Computed values

We ran DFT-PBEsol on tetragonal lead hafnium titanium oxide Pb2HfTiO6 (P4mm, No. 99) and found that its atomic volume is 13.2 Å³/atom.
We ran rev-vdW-DF2 on trigonal Ge2SbGaTe5 (P3m1, No. 156) (biaxially strained by -3% in the (0001) plane) and found that its cell length a is 4.069 Å, its unit-cell parameter c is 17.28 Å, its crystallographic density Dx is 6.532 g/cm^3, its mean nearest-neighbour (NN) spacing is 2.895 Å, its shortest Te–neighbor distance in the first coordination shell is 2.743 Å and its longest Te bond length in the first coordination shell is 3.159 Å.
Experiment gives SiO2 (P43212) a volume of 14.27 Å³/atom (diffraction). We ran PET-MAD-S 1.6 (machine-learned potential) on α-cristobalite silica and found that its atomic volume is 14.4 Å³/atom.
In experiments on AlCo (Pm-3m), the bulk modulus is 162 GPa (CsCl type). We ran DFT-PBE on beta-AlCo and found that its bulk modulus B is 180 GPa.
We ran DFT (LDA) on B2 ruthenium aluminide (remark: doubtful) and found that its average band velocity magnitude at EF is 5.828 10⁵ m/s.
We ran SevenNet-l3i5 (machine-learned potential) on B1 indium monoselenide and found that its shear modulus (VRH average) is 17.13 GPa, its Hill-averaged Young's modulus is 45.83 GPa, its elastic modulus C11 is 82.47 GPa, its elastic modulus C12 is 29.29 GPa, its elastic modulus C44 is 12.67 GPa and its Voigt-Reuss-Hill Poisson ratio ν_VRH is 0.338.
We ran DFT-r2SCAN on monoclinic zirconium platinum sulfide ZrPtS4 (P2/m, No. 10) (+1.5% biaxial strain in (100), no Poisson relaxation) and found that its direction-averaged hole mass mh (harmonic mean) is 0.700 m_e.
We ran RPBE on tetragonal thallium sodium iodide TlNaI2 (P4/mmm, No. 123) and found that its frequency of the lowest Γ-point optical mode (negative values denote imaginary frequencies) is -33.38 1/cm.